First-principles data

We ran PET-MAD-S 1.6 (machine-learned potential) on GaAl2N2As (No. 119) and found that its single-crystal elastic constant C44 is 101.7 GPa, its polycrystalline Poisson's ratio ν (Hill average) is 0.297, its Vickers hardness (empirical model) is 9.856 GPa, its longitudinal wave speed cL in a polycrystal is 7.115 km/s, its transverse wave speed cT in a polycrystalline solid is 3.823 km/s and its ΘD (elastic) is 526.8 K.

We ran revTPSS on antifluorite potassium telluride (at 3 GPa) and found that its average volume per atom is 39.7 Å³/atom. When K2Te (Fm-3m) at ambient pressure is measured, the volume is 46.50 Å³/atom (diffraction).

We ran GGA-PBE on TiTaN2 (No. 187) and found that its formation enthalpy is -1.38 eV/atom.

When fluorite-type AuIn2 (+3% biaxial strain in the (111) plane, other dimensions held) is calculated with r2SCAN meta-GGA, the lowest zone-center optical phonon frequency (negative if imaginary) is 97.46 cm^-1, the basal-plane resistivity due to electron-phonon scattering at 300 K is 10.21 uOhm cm, the ρph(300 K) along c is 10.17 uOhm cm, the electron-phonon coupling strength λ is 0.503 and the 300 K electron mean free path is 12.17 nm. In the lab, unstrained AuIn2 (Fm-3m) shows a resistivity of 6.3 μΩ cm (273 K).

We ran GGA-PBEsol on Mo3Ag (Pm-3n) and found that its polycrystalline Poisson's ratio ν (Hill average) is 0.374, its longitudinal wave speed cL in a polycrystal is 5.628 km/s, its transverse wave speed cT in a polycrystalline solid is 2.521 km/s and its ΘD (elastic) is 339.8 K.

When HfZr3N4 (No. 123) is calculated with PET-OMat-S (machine-learned potential), the single-crystal elastic constant C44 is 100.0 GPa, the polycrystalline Poisson's ratio ν (Hill average) is 0.271, the longitudinal wave speed cL in a polycrystal is 6.863 km/s, the transverse wave speed cT in a polycrystalline solid is 3.849 km/s and the ΘD (elastic) is 556.8 K.

We ran PET-MAD-S 1.6 (machine-learned potential) on InAu2Sb (No. 187) and found that its formation enthalpy is -0.15 eV/atom.

When Mg3ZnO4 (No. 221) is calculated with GGA-PBEsol, the formation enthalpy is -2.47 eV/atom.

When Heusler ZrNi2In is calculated with DFT-LDA, the average volume per atom is 14.6 Å³/atom.

We ran GGA-PBEsol on 3C-silicon carbide (No. 216) (at 10 GPa) and found that its bulk modulus B0 is 259 GPa. When SiC (3C, F-43m) at ambient pressure is measured, the bulk modulus is 227 GPa (Raman).

When Si2As2O (No. 36) is calculated with PET-MAD-S 1.6 (machine-learned potential) (remark: without LO-TO splitting), the highest phonon wavenumber at q = 0 (without LO–TO splitting) is 895 cm^-1.

We ran Tersoff (force field) on Ge5Si (No. 156) (+2.25% biaxial strain in the (11-20) plane, other dimensions held) and found that its total energy per atom referenced to zero strain is 13.20 meV/atom and its half-trace of the in-plane stress tensor (compression negative) is 4.031 GPa.

We ran GGA-PBEsol on RbBiS2 (R-3m) (on the lattice of KBiS2) and found that its ⟨dNN⟩ is 2.908 Å and its average distance from the Rb site to its 6 nearest neighbors is 3.185 Å.

When MgZn2O3 (No. 119) (+3% uniaxial strain along [001]) is calculated with PBE+D3(BJ), the average volume per atom is 12.1 Å³/atom.

We ran PBEsol on HSE06 bands + SOC on ScInGaN3 (No. 156) (+0.75% biaxial strain in the (0001) plane) and found that its electron mobility averaged over all directions at 300 K is 418.1 cm² V⁻¹ s⁻¹, its average electron mobility μe parallel to the strain plane at 300 K is 401.3 cm² V⁻¹ s⁻¹, its mobility of electrons along the normal to the strained plane at T = 300 K is 451.8 cm² V⁻¹ s⁻¹, its directionally averaged hole mobility at 300 K is 73.95 cm² V⁻¹ s⁻¹, its hole mobility at 300 K averaged over directions in the strained plane is 60.62 cm² V⁻¹ s⁻¹ and its mobility of holes along the normal to the strained plane at T = 300 K is 100.6 cm² V⁻¹ s⁻¹.

When beta-cristobalite silica (No. 122) (-1% uniaxial strain along [001]) is calculated with GGA-PBEsol, the average strain perpendicular to the loading direction is 0.322 %.

We ran GGA-PBEsol on CrW3 (Fm-3m) and found that its DOS within ~0.4 eV of EF is 0.566 states/eV per atom, its Hill shear modulus is 143.2 GPa, its VRH Young's modulus is 372.1 GPa, its frequency of the highest optical mode at Γ in the computed cell is 252.6 cm^-1, its ΔH_mix from the Im-3m end members Cr and W is 63.03 meV/atom and its polycrystalline Poisson's ratio ν (Hill average) is 0.299.

When TiNb2 (P-3m1) (on the lattice of TiW2) is calculated with PBE+SOC, the DOS within ~0.2 eV of EF is 1.298 states/eV per atom and the ⟨vF⟩ is 2.921 10⁵ m/s.

We ran GW (G0W0 from PBE) on YScAlN3 (P3m1) and found that its theoretical bandgap energy is 1.01 eV.

We ran GGA-PBEsol on InGaAl2N4 (No. 121) and found that its theoretical bandgap energy is 1.89 eV.

When wurtzite zinc selenide (No. 186) (at 1 GPa) is calculated with GGA-PBEsol, the me* is 0.10 m_0. In experiments on ZnSe (zincblende, F-43m) at ambient pressure, the electron mass is 0.14 m_e (300 K).

We ran PBE0 on BN (F-43m) (+1% biaxial strain in the (001) plane, other dimensions held) and found that its theoretical bandgap energy is 6.43 eV. When unstrained BN (zincblende, F-43m) is measured, the band gap is 6.36 eV (298 K).

When BeTe (F-43m) (-0.5% uniaxial strain along [111]) is calculated with PBE+D3(BJ), the mh* (harmonic average over directions) is 0.268 m_0.

When α-titanium (No. 194) (at 12 GPa) is calculated with RPBE, the theoretical bandgap energy is 0.00 eV. In experiments on Ti (P63/mmc) at ambient pressure, the band gap is 0 eV (a metal, no gap).